DFT results

Within SevenNet-l3i5 (machine-learned potential), LuScTa2O8 (P2) is found to have an isotropic shear modulus μ (Hill approximation) of 63.63 GPa, a VRH-averaged elastic modulus E of 168.5 GPa, a polycrystalline Poisson's ratio ν (Hill average) of 0.324, a longitudinal sound velocity vl (polycrystalline) of 5.544 km s⁻¹, a shear sound speed (polycrystalline) of 2.827 km s⁻¹ and a Debye temperature from elastic constants of 408.1 K.
Within SevenNet-l3i5 (machine-learned potential), PbSeO4 (C2/c) is found to have an isotropic shear modulus μ (Hill approximation) of 10.88 GPa and a VRH-averaged elastic modulus E of 28.66 GPa.
Within SevenNet-0 (machine-learned potential), Sc3GaN4 (P4/mmm) (on the lattice of Sc3InN4) is found to have an isotropic shear modulus μ (Hill approximation) of 100.5 GPa, a VRH-averaged elastic modulus E of 249.8 GPa, a single-crystal elastic constant C11 of 317.6 GPa, a single-crystal elastic constant C12 of 58.30 GPa, a single-crystal elastic constant C13 of 112.4 GPa and a single-crystal elastic constant C33 of 259.3 GPa.
In the lab, Cu (Fm-3m) shows a shear modulus of 48.3 GPa (293 K, isotropic aggregate), a Young's modulus of 117 GPa (bulk material), a C11 of 170 GPa (fcc), a C12 of 121.4 GPa (A1, single crystal, 298 K, adiabatic), a C44 of 75 GPa (cubic, single crystal, 298 K) and a Poisson's ratio of 0.355 (polycrystal, 300 K). Within GFN1-xTB (tight binding), Cu (Fm-3m) is found to have an isotropic shear modulus μ (Hill approximation) of 18.25 GPa, a VRH-averaged elastic modulus E of 50.51 GPa, a single-crystal elastic constant C11 of 86.93 GPa, a single-crystal elastic constant C12 of 64.78 GPa, a single-crystal elastic constant C44 of 25.51 GPa and a polycrystalline Poisson's ratio ν (Hill average) of 0.383.
Mg3SeTe2 (Imm2) was studied in GGA-PBEsol, where its isotropic shear modulus μ (Hill approximation) equals 12.72 GPa and its VRH-averaged elastic modulus E equals 34.48 GPa.
In the lab, YTaO4 (P2/c) shows a Young's modulus of 182 GPa (film, nanoindentation). Within MACE-MPA-0+D3(BJ) (machine-learned potential), YTaO4 (C2/m) is found to have an isotropic shear modulus μ (Hill approximation) of 38.36 GPa, a VRH-averaged elastic modulus E of 105.9 GPa, a polycrystalline Poisson's ratio ν (Hill average) of 0.381, a longitudinal sound velocity vl (polycrystalline) of 5.775 km s⁻¹, a shear sound speed (polycrystalline) of 2.533 km s⁻¹ and a Debye temperature from elastic constants of 341.8 K.
Ba2NbPbO6 (P4/mmm) was studied in MACE-MPA-0 (machine-learned potential), where its isotropic shear modulus μ (Hill approximation) equals 55.64 GPa, its VRH-averaged elastic modulus E equals 142.8 GPa, its single-crystal elastic constant C11 equals 220.8 GPa, its single-crystal elastic constant C12 equals 63.88 GPa, its single-crystal elastic constant C13 equals 58.65 GPa and its single-crystal elastic constant C33 equals 186.8 GPa.
Within MACE-MPA-0 (machine-learned potential), NbRuCoAg (Pmmm) (remark: doubtful: it relaxed to a cell whose proportions differ from the given one's by over 8%) is found to have an isotropic shear modulus μ (Hill approximation) of 72.59 GPa, a VRH-averaged elastic modulus E of 193.8 GPa, a polycrystalline Poisson's ratio ν (Hill average) of 0.335, a longitudinal sound velocity vl (polycrystalline) of 5.381 km s⁻¹, a shear sound speed (polycrystalline) of 2.679 km s⁻¹ and a Debye temperature from elastic constants of 364.4 K.
Nb2CB (R-3m) was studied in SevenNet-l3i5 (machine-learned potential), where its isotropic shear modulus μ (Hill approximation) equals 157.8 GPa, its VRH-averaged elastic modulus E equals 400.4 GPa, its single-crystal elastic constant C11 equals 474.4 GPa, its single-crystal elastic constant C12 equals 175.6 GPa, its single-crystal elastic constant C13 equals 217.8 GPa and its single-crystal elastic constant C33 equals 427.8 GPa.
Within PET-OMAD-S (machine-learned potential), Sn2Si4C5Ge (Cm) is found to have an isotropic shear modulus μ (Hill approximation) of 98.78 GPa, a VRH-averaged elastic modulus E of 243.2 GPa, a polycrystalline Poisson's ratio ν (Hill average) of 0.231, a theoretical Vickers hardness (Hv, empirical model) of 14.91 GPa, a longitudinal sound velocity vl (polycrystalline) of 7.573 km s⁻¹ and a shear sound speed (polycrystalline) of 4.479 km s⁻¹.
Ba2SrHf3O9 (Pmm2) was studied in MACE-MPA-0 (machine-learned potential), where its isotropic shear modulus μ (Hill approximation) equals 96.08 GPa, its VRH-averaged elastic modulus E equals 239.9 GPa, its polycrystalline Poisson's ratio ν (Hill average) equals 0.248, its longitudinal sound velocity vl (polycrystalline) equals 6.036 km s⁻¹, its shear sound speed (polycrystalline) equals 3.493 km s⁻¹ and its Debye temperature from elastic constants equals 471.8 K.
AgLiO (P4/mmm) was studied in SevenNet-0 (machine-learned potential), where its isotropic shear modulus μ (Hill approximation) equals 35.51 GPa, its VRH-averaged elastic modulus E equals 92.26 GPa, its single-crystal elastic constant C11 equals 135.6 GPa, its single-crystal elastic constant C12 equals 37.28 GPa, its single-crystal elastic constant C13 equals 19.22 GPa and its single-crystal elastic constant C33 equals 294.8 GPa.
LuAl2GaO6 (R3) was studied in MACE-MPA-0 (machine-learned potential), where its isotropic shear modulus μ (Hill approximation) equals 89.56 GPa, its VRH-averaged elastic modulus E equals 232.4 GPa, its single-crystal elastic constant C11 equals 347.2 GPa, its single-crystal elastic constant C12 equals 164.3 GPa, its single-crystal elastic constant C13 equals 107.7 GPa and its single-crystal elastic constant C33 equals 289.7 GPa.
Within GGA-PBE, zinc-blende AlP (F-43m) is found to have an isotropic shear modulus μ (Hill approximation) of 47.13 GPa, a VRH-averaged elastic modulus E of 118.8 GPa, a single-crystal elastic constant C11 of 125.7 GPa, a single-crystal elastic constant C12 of 61.31 GPa and a single-crystal elastic constant C44 of 60.84 GPa.
Within MACE-MPA-0 (machine-learned potential), Ag2CuIn (I-4m2) is found to have an isotropic shear modulus μ (Hill approximation) of 17.86 GPa, a VRH-averaged elastic modulus E of 49.88 GPa, a single-crystal elastic constant C11 of 89.63 GPa, a single-crystal elastic constant C12 of 77.87 GPa, a single-crystal elastic constant C13 of 73.09 GPa and a single-crystal elastic constant C33 of 93.72 GPa.
Measurements on Ge (Fd-3m) find a shear modulus of 54.8 GPa, a Young's modulus of 130 GPa, a C11 of 129 GPa (diamond), a C12 of 48.3 GPa (diamond, 300 K), a C44 of 68.16 GPa and a Poisson's ratio of 0.27 (298 K). diamond-cubic Ge was studied in GGA-PBE, where its isotropic shear modulus μ (Hill approximation) equals 44.15 GPa, its VRH-averaged elastic modulus E equals 106.1 GPa, its single-crystal elastic constant C11 equals 103.8 GPa, its single-crystal elastic constant C12 equals 37.14 GPa, its single-crystal elastic constant C44 equals 53.26 GPa and its polycrystalline Poisson's ratio ν (Hill average) equals 0.202.
Within MACE-MPA-0 (machine-learned potential), IrCo2PtSi4 (Pm) is found to have an isotropic shear modulus μ (Hill approximation) of 86.63 GPa and a VRH-averaged elastic modulus E of 225.4 GPa.
Within SevenNet-l3i5 (machine-learned potential), Ba2RuPbO6 (P4/mmm) is found to have an isotropic shear modulus μ (Hill approximation) of 64.78 GPa, a VRH-averaged elastic modulus E of 161.7 GPa, a single-crystal elastic constant C11 of 223.8 GPa, a single-crystal elastic constant C12 of 62.52 GPa, a single-crystal elastic constant C13 of 52.56 GPa and a single-crystal elastic constant C33 of 185.1 GPa.
Experimentally, TaN (hcp) has a Young's modulus of 575.6 GPa. Within PET-OMat-S (machine-learned potential), δ-TaN is found to have an isotropic shear modulus μ (Hill approximation) of 73.56 GPa, a VRH-averaged elastic modulus E of 203.9 GPa, a single-crystal elastic constant C11 of 599.5 GPa, a single-crystal elastic constant C12 of 145.6 GPa and a single-crystal elastic constant C44 of 26.24 GPa.
Within PET-MAD-S 1.6+D3(BJ) (machine-learned potential), InSbSeTe2 (R3m) is found to have an isotropic shear modulus μ (Hill approximation) of 7.53 GPa, a VRH-averaged elastic modulus E of 20.91 GPa, a single-crystal elastic constant C11 of 59.98 GPa, a single-crystal elastic constant C12 of 37.71 GPa, a single-crystal elastic constant C13 of 17.10 GPa and a single-crystal elastic constant C33 of 35.33 GPa.
Hf6TaC7 (R-3m) was studied in SevenNet-0 (machine-learned potential), where its isotropic shear modulus μ (Hill approximation) equals 145.8 GPa, its VRH-averaged elastic modulus E equals 368.7 GPa, its single-crystal elastic constant C11 equals 443.5 GPa, its single-crystal elastic constant C12 equals 152.8 GPa, its single-crystal elastic constant C13 equals 186.3 GPa and its single-crystal elastic constant C33 equals 412.6 GPa.
FeIrNi (Imm2) was studied in MACE-MPA-0 (machine-learned potential) (remark: not the ground state), where its isotropic shear modulus μ (Hill approximation) equals 105.0 GPa, its VRH-averaged elastic modulus E equals 273.2 GPa, its polycrystalline Poisson's ratio ν (Hill average) equals 0.301, its longitudinal sound velocity vl (polycrystalline) equals 5.216 km s⁻¹, its shear sound speed (polycrystalline) equals 2.783 km s⁻¹ and its Debye temperature from elastic constants equals 398.6 K.
Experiment gives AlN (P63mc) at ambient pressure a shear modulus of 135 GPa (isotropic average of measured elastic constants). Experiment gives AlN (hexagonal, P63mc) at ambient pressure a Young's modulus of 308 GPa (ceramic) and a C12 of 140 GPa (single crystal, extracted by fitting measured SAW data, surface acoustic wave velocities). Experiment gives AlN (wurtzite, P63mc) at ambient pressure a C11 of 410 GPa (300 K) and a C13 of 99 GPa (298 K). wurtzite AlN (P63mc) (10 GPa) was studied in PBEsol+D3(BJ), where its isotropic shear modulus μ (Hill approximation) equals 119.2 GPa, its VRH-averaged elastic modulus E equals 308.0 GPa, its single-crystal elastic constant C11 equals 427.6 GPa, its single-crystal elastic constant C12 equals 187.5 GPa and its single-crystal elastic constant C13 equals 154.7 GPa.
Zn6S2Se3Te (P3m1) was studied in MACE-MPA-0 (machine-learned potential), where its isotropic shear modulus μ (Hill approximation) equals 23.80 GPa, its VRH-averaged elastic modulus E equals 62.59 GPa, its single-crystal elastic constant C11 equals 88.62 GPa, its single-crystal elastic constant C12 equals 43.37 GPa, its single-crystal elastic constant C13 equals 33.13 GPa and its single-crystal elastic constant C33 equals 111.8 GPa.
SnHfO4 (Cmmm) was studied in GGA-PBE, where its isotropic shear modulus μ (Hill approximation) equals 94.36 GPa, its VRH-averaged elastic modulus E equals 243.1 GPa, its polycrystalline Poisson's ratio ν (Hill average) equals 0.288, its longitudinal sound velocity vl (polycrystalline) equals 6.342 km s⁻¹ and its shear sound speed (polycrystalline) equals 3.460 km s⁻¹.
Within GGA-PBEsol, NaGe3 (Pm-3m) is found to have an isotropic shear modulus μ (Hill approximation) of 18.67 GPa, a VRH-averaged elastic modulus E of 50.40 GPa, a single-crystal elastic constant C11 of 77.66 GPa, a single-crystal elastic constant C12 of 45.15 GPa, a single-crystal elastic constant C44 of 20.48 GPa and an isotropically averaged Drude plasma energy of 9.636 eV.
Within LDA, ScYO3 (R-3) is found to have an isotropic shear modulus μ (Hill approximation) of 72.56 GPa, a VRH-averaged elastic modulus E of 191.2 GPa, a single-crystal elastic constant C11 of 304.0 GPa, a single-crystal elastic constant C12 of 158.5 GPa and a single-crystal elastic constant C13 of 113.6 GPa.
Within MACE-MPA-0 (machine-learned potential), Sr2TiOsS6 (I4/m) is found to have an isotropic shear modulus μ (Hill approximation) of 27.28 GPa, a VRH-averaged elastic modulus E of 73.26 GPa, a single-crystal elastic constant C11 of 120.2 GPa, a single-crystal elastic constant C12 of 58.70 GPa, a single-crystal elastic constant C13 of 60.39 GPa and a single-crystal elastic constant C33 of 102.0 GPa.
NaNbO3 (R3c) was studied in r²SCAN, where its isotropic shear modulus μ (Hill approximation) equals 52.71 GPa, its VRH-averaged elastic modulus E equals 137.8 GPa, its single-crystal elastic constant C11 equals 219.7 GPa, its single-crystal elastic constant C12 equals 78.74 GPa, its single-crystal elastic constant C13 equals 68.98 GPa and its single-crystal elastic constant C33 equals 199.7 GPa.
Within MACE-MPA-0 (machine-learned potential), TiTaAl2 (Cmmm) is found to have an isotropic shear modulus μ (Hill approximation) of 66.74 GPa, a VRH-averaged elastic modulus E of 175.4 GPa, a polycrystalline Poisson's ratio ν (Hill average) of 0.314, a longitudinal sound velocity vl (polycrystalline) of 5.849 km s⁻¹, a shear sound speed (polycrystalline) of 3.047 km s⁻¹ and a Debye temperature from elastic constants of 400.1 K.
LiSbTe2 (R-3m) was studied in MACE-MPA-0 (machine-learned potential), where its isotropic shear modulus μ (Hill approximation) equals 17.08 GPa, its VRH-averaged elastic modulus E equals 42.62 GPa, its single-crystal elastic constant C11 equals 57.42 GPa, its single-crystal elastic constant C12 equals 16.96 GPa, its single-crystal elastic constant C13 equals 16.23 GPa and its single-crystal elastic constant C33 equals 42.24 GPa.
Within optB88-vdW, bulk Janus 3R-MoSSe is found to have an isotropic shear modulus μ (Hill approximation) of 33.56 GPa, a VRH-averaged elastic modulus E of 82.99 GPa, a single-crystal elastic constant C11 of 188.4 GPa, a single-crystal elastic constant C12 of 49.88 GPa and a single-crystal elastic constant C13 of 14.87 GPa.